Calculated properties

crystal  space group  functional  volume per atom [Å³ per atom]  measured
ferric oxychloride  Pmmn, #59  r2SCAN+rVV10  16.1  volume = 16.47 Å³/atom (diffraction)
NaSc(SeO3)2  Pnma, #62  optB88-vdW  14.4  volume = 14.24 Å³/atom (298 K, diffraction)
HgCl2  Pnma  vdW-DF2  30.4  volume = 27.37 Å³/atom (diffraction)
neodymium zirconate  Fd-3m, #227  HSEsol  13.6  volume = 13.86 Å³/atom (diffraction)
tetragonal AIS  -  r2SCAN+D3  24.2  volume = 24.16 Å³/atom (diffraction)
cubic Laves phase PrPt2  -  r2SCAN+D3  19.4  volume = 19.09 Å³/atom (diffraction)
Ba2B6O9(OH)4  P21  r2SCAN0  9.8  volume = 9.86 Å³/atom (296 K, diffraction)
Sc5Ga3  P63/mcm, #193  GGA-PBEsol  20.4  -